NbSn₂Se₂S₄ (C2/m, monoclinic), +1.5% biaxial strain in (001), no Poisson relaxation
functional: r²SCAN+D3(BJ)-ATM
near-Fermi-level density of states (DOS, window half-width ≈ 0.2 eV): 0.245 states/eV per atom
strain energy per atom: 3.168 meV/atom
average in-plane stress (tensile positive): 1.349 GPa

InGaAl₅As₇ (R3m, rhombohedral), with the lattice vectors of InGaAl₅P₇
functional: r²SCAN+SOC
calculated lowest direct bandgap: 1.432 eV

Ag₂MgSnSTe₃ (Cc, monoclinic)
functional: mBJ
electron effective mass m*: 0.25 m_0

Rh₄Cu₂In₂BC (I4/mmm, tetragonal), +2.25% [110]/[001] shear strain
functional: CHGNet 0.3.0 (machine-learned potential)
strain energy per atom: 0.220 meV/atom
tangential stress: 0.350 GPa

Bi2O2S (Pnnm), +1.5% biaxial strain in the (100) plane
functional: DFT-PBEsol
orientationally averaged effective hole mass (harmonic average): 0.601 m_0
strain energy per atom: 3.442 meV/atom
average in-plane stress (tensile positive): 2.278 GPa

2H-strontium nickelate, +3% uniaxial strain parallel to [11̄00]
functional: HISS
calculated lowest direct bandgap: 3.862 eV

Pd3FePt4 (P4/mmm)
functional: PET-OMat-S (machine-learned potential)
bulk modulus K: 185 GPa

TiTaMoCo (Imm2, orthorhombic)
functional: DFT-PBEsol
bulk modulus K: 204 GPa

Cu₅Sn (R32, rhombohedral)
functional: DFT-PBEsol
near-Fermi-level density of states (DOS, window half-width ≈ 0.2 eV): 0.279 states/eV per atom

SrCd₂As₂ (P3̄m1, trigonal), +0.8% uniaxial strain parallel to [0001]
functional: DFT-r2SCAN
strain energy per atom: 0.300 meV/atom
uniaxial stress (+ tensile, − compressive): 0.593 GPa

Ag₄CuAl₃ (P2/m, monoclinic)
functional: SG4
cell volume per atom: 15.5 Å3/atom

SnPt₃S₈ (C2/m, monoclinic)
functional: rev-vdW-DF2
cell volume per atom: 19.5 Å3/atom

Ca₂GeS₄ (P2₁/m, monoclinic), -2.4% uniaxial strain parallel to [001]
functional: DFT-HSE06
d_max from Ca to its first coordination shell: 2.961 Å
mean transverse normal strain: 0.652 %

In₂GaP₂As (Imm2, orthorhombic)
functional: WC
formation energy: -0.23 eV/atom

Cu₂Sb₂O₂SSe (P4mm, tetragonal)
functional: HSE06+D3(BJ)
remark: doubtful: it includes the strain energy of another functional's geometry
formation energy: -0.70 eV/atom

CsCl-type IrAl, biaxially strained by +0.75% in the (111) plane
functional: DFT (LDA)
remark: doubtful
near-Fermi-level density of states (DOS, window half-width ≈ 0.2 eV): 0.311 states/eV per atom
average Fermi velocity: 4.164 10⁵ m/s

Mg₆RhPt₅ (Cmmm, orthorhombic), -4.5% uniaxial strain parallel to [010]
functional: BEEF-vdW
near-Fermi-level density of states (DOS, window half-width ≈ 0.4 eV): 0.279 states/eV per atom
strain energy per atom: 8.175 meV/atom
uniaxial stress (+ tensile, − compressive): -3.692 GPa

UCoAl4 (P-62m)
functional: PBEsol+SOC
remark: doubtful
near-Fermi-level density of states (DOS, window half-width ≈ 0.4 eV): 1.144 states/eV per atom
highest spin moment of any atom: 1.058 μ_B
magnitude of the largest atomic orbital magnetic moment: 1.084 μ_B

Li₂Pb₂Se₃ (C2/m, monoclinic)
functional: PET-MAD-S 1.6 (machine-learned potential)
GH: 15.58 GPa
modulus of elasticity (Hill average): 37.83 GPa
Poisson's ratio (Voigt–Reuss–Hill average): 0.214
polycrystalline longitudinal elastic wave velocity vl: 2.668 km s⁻¹
S-wave velocity of the polycrystalline material: 1.609 km s⁻¹
ΘD (elastic): 178.3 K

TaNb6VC4 (P3m1)
functional: PET-OMAD-S (machine-learned potential)
GH: 62.28 GPa
modulus of elasticity (Hill average): 168.9 GPa
elastic constant C11: 377.4 GPa
elastic constant C12: 93.52 GPa
elastic constant C13: 120.1 GPa
elastic constant C33: 335.7 GPa

CsAlS₂ (C2/c, monoclinic), with the lattice vectors of CsAlSe₂
functional: DFT-HSE06
calculated lowest direct bandgap: 4.120 eV
GH: 4.78 GPa
modulus of elasticity (Hill average): 12.15 GPa
Poisson's ratio (Voigt–Reuss–Hill average): 0.270
polycrystalline longitudinal elastic wave velocity vl: 2.409 km s⁻¹
S-wave velocity of the polycrystalline material: 1.353 km s⁻¹

ZnHg4S4Se (P1)
functional: PET-OMat-S (machine-learned potential)
lowest optical phonon frequency at Γ (imaginary shown as negative): 27.35 1/cm

WS3 (P-421m)
functional: DFT-PBEsol
cell volume per atom: 25.0 Å3/atom

RhSn₂ (Cmce, orthorhombic), +2% axial strain along [100] at fixed cross-section
functional: DFT (LDA)
remark: doubtful: the average over energy may be far from the value at the Fermi level itself, and can even change the other way
near-Fermi-level density of states (DOS, window half-width ≈ 0.4 eV): 0.390 states/eV per atom

MnNi₇ (Im3̄m, cubic)
functional: MEAM (force field)
remark: doubtful: the cell is unstable against strain in DFT
elastic constant C11: 109.8 GPa
elastic constant C12: 211.0 GPa
elastic constant C44: 135.8 GPa

AuOF (C2/m, monoclinic)
functional: DFT-HSE06
calculated bandgap energy: 0.00 eV

CuGaS₂ (copper gallium disulfide) (Ima2, orthorhombic)
functional: SevenNet-0 (machine-learned potential)
cell volume per atom: 19.3 Å3/atom
measured: CuGaS2 (I-42d): volume 18.72 Å³/atom (diffraction)

Si₅C₂Ge₃ (R3m, rhombohedral)
functional: GFN1-xTB (tight binding)
near-Fermi-level density of states (DOS, window half-width ≈ 0.2 eV): 0.110 states/eV per atom

LaPdZn (Pnma, orthorhombic)
functional: DFT-PBEsol
cell volume per atom: 20.7 Å3/atom

Pb₅SnS₃Te₃ (P3m1, trigonal), +1.2% uniaxial strain parallel to [0001]
functional: DFT-HSE06
cell volume per atom: 30.1 Å3/atom

CaCO₃ (calcium carbonate) (Pmmn, orthorhombic), with the lattice vectors of SrCO₃
functional: DFT-r2SCAN
remark: doubtful
orientationally averaged effective hole mass (harmonic average): 1.837 m_0

TiSn₃S₄Te₄ (C2, monoclinic)
functional: DFT (LDA)
near-Fermi-level density of states (DOS, window half-width ≈ 0.4 eV): 0.417 states/eV per atom